The H_i defect in Cu3 K3 Nb2 Se8 (space group C2/c) was studied in r²SCAN+rVV10, against HSE06's band edges, where its defect's deepest level, from the nearer band edge equals 1.17 eV, its defect's donor level, below the conduction-band bottom equals 1.17 eV and its defect's acceptor level, above the valence-band top equals 1.25 eV.

Within r²SCAN, Hg1 K2 O6 Se2 (space group R-3m) is found to have a depth of the self-trapped hole's level of 1.71 eV and a hole self-trapping energy of 0.69 eV.

Within GGA-PBE, As2 Rb1 Rh5 Zr1 (space group P4/mmm) is found to have a net moment of 0.00 μB per atom.

rocksalt MnO (space group Fm-3m) was studied in r²SCAN+U, where its energy of formation equals -1.97 eV per atom. Experimentally, it has a formation enthalpy of -93 kcal/mol (298 K).

Within r²SCAN+rVV10, Cu1 Hf2 Re1 (space group Fm-3m) is found to have a density of 14.84 g/cm³, an energy above competing phases of 11 meV/atom, a cohesive energy of 6.67 eV/atom and a states at Fermi level of 0.60 per eV per atom.

Within r²SCAN+rVV10, Ag2 S4 W1 (space group I-42m) is found to have an energy of formation of -0.35 eV per atom.

Within r²SCAN+D4, PtTeS (space group P3m1) is found to have a volume of 21.1 Å³ per atom.

Cu5 Zr1 (space group F-43m) was studied in r²SCAN+rVV10, where its net moment equals 0.00 μB per atom.

Within VASP (r²SCAN), silicon doped with 1.5×10¹³ cm⁻³ of gallium at a strain of +0.3% (remark: the next with an even envelope) is found to have a splitting to the next level of 22.0 meV.

Within r²SCAN, Ge2 Hf1 Zr1 (space group P2_1/m) is found to have an energy of formation of -0.79 eV per atom.

diamond NV⁻ (side Si, strain ε = (+1, +1, 0)%, ¹³C abundance 0.56%, ²⁹Si abundance 10%) was studied in our DFT code (PBE, 216 sites) and PyCCE, where its contact coupling a of ¹³C at C1 equals 123 MHz, its nuclear memories per centre equals 0.277, its Ramsey time T2* equals 3.36 µs and its Hahn-echo time T2 equals 1.77 ms.

Within our DFT code (r²SCAN), 10^16.15 cm⁻³ As-doped ZnTe from growth at 550 °C and anion share 0.5 is found to have a log10 of the holes per cm³ of 17.02 and a supersaturation of -0.922 eV.

Within r²SCAN+rVV10, CrTiO5 (space group Cmc21) is found to have a density of 2.85 g/cm³, an energy above competing phases of 6 meV/atom and a cohesive energy of 5.69 eV/atom.

Within our DFT code (r²SCAN), Ge in Si(001) exposed to I at Δμ_I = −0.45 eV is found to have a surface energy of 0.803 J/m², a clearing potential of -1.11 eV, a mean surface stress of -0.534 N/m, a distance to a phase boundary of 0.54 eV and a segregation energy of -0.0345 eV.

Within VASP (LDA), Sn knocked out of Ge is found to have a least electron energy that displaces of 425 keV, an energy of the Frenkel pair of 4.65 eV, a barrier against return of 0.947 eV and a pair's relaxation volume of -4.83 Å³.

Within r²SCAN+rVV10, CsAg (space group R-3m) is found to have a volume of 50.2 Å³ per atom.

Within r²SCAN, Nd1 Ni1 Sb1 (space group P4/nmm) is found to have an energy of formation of -0.87 eV per atom.

Within r²SCAN, H1 Ni4 Y4 (space group P1) (non-spin-polarized) is found to have a volume of 18.2 Å³ per atom.

La1 Ni2 Si2 (space group I4/mmm) was studied in r²SCAN, where its energy of formation equals -0.68 eV per atom.

Within VASP (PBEsol with hybrid band edges), a solid solution of 33% Ge in Si grown at 900 °C and containing 10^19.85 Ga dopant atoms per cm³ (remark: in holes, at the solubility limit) is found to have a log10 of the doping limit per cm³ of 19.99.

Within r²SCAN, As4 Cu3 Mn4 (space group Pm) is found to have a net moment of 0.00 μB per atom.

Within r²SCAN, elpasolite Cs2NaTbCl6 is found to have a volume of 31.1 Å³ per atom.

Within HSE (33% exact exchange) defect energies in mass action, GaP–GaAs alloy (30% GaAs) doped with Be to 10^16.6 cm⁻³ and grown at 750 °C at anion share 0.4 is found to have a log10 of the holes per cm³ of 16.59 and a supersaturation of -0.986 eV.

Al3 Co1 O6 (space group R3) was studied in r²SCAN, where its shear modulus equals 164 GPa and its Young's modulus equals 405 GPa.

Within our DFT code (PBEsol), Si: silicon with 2 B added and 3 Si removed, in charge state −2, structure ce041b is found to have an energy from the start of -0.28 eV.

PdPtCu (space group P-3m1) was studied in r²SCAN, where its shear modulus equals 72 GPa and its Young's modulus equals 194 GPa.

Pd/Ir(111) at 200 °C with an interlayer of Pt and +2% strain on the slab was studied in VASP (RPBE), where its lowest exchange energy with the second layer equals 0.03 eV, its CO adsorption energy equals -1.36 eV, its M-CO stretch of atop CO equals 438 cm⁻¹ and its C-O stretch of atop CO equals 2064 cm⁻¹.

Within r²SCAN, Al1 Cu2 Ga2(01-11) surface (space group P-3m1) is found to have a surface energy of 0.86 J/m².

Within r²SCAN, Ba1 O5 Pt1 Sm2(101) surface (space group P4/mbm) is found to have a surface energy of 1.34 J/m².

antiperovskite Ca3PN (space group Pnma) was studied in r²SCAN+rVV10, where its volume equals 20.6 Å³ per atom. When Ca3PN (Pm-3m) is measured, the volume is 21.16 Å³/atom (diffraction).

Within r²SCAN, Hf3 N4 (space group P2_1/m) is found to have a mean surface energy of the equilibrium shape of 1.34 J/m², a share of the equilibrium shape on its main form of face of 30 %, a flatness of the equilibrium shape of 1.63, an elongation of the equilibrium shape of 1.05, a sphericity of the equilibrium shape of 0.84 and a formation energy of a 5 nm particle of -1.643 eV per atom.

Within r²SCAN+rVV10, B1 S1 Th3 (space group P3m1) is found to have a volume of 25.5 Å³ per atom.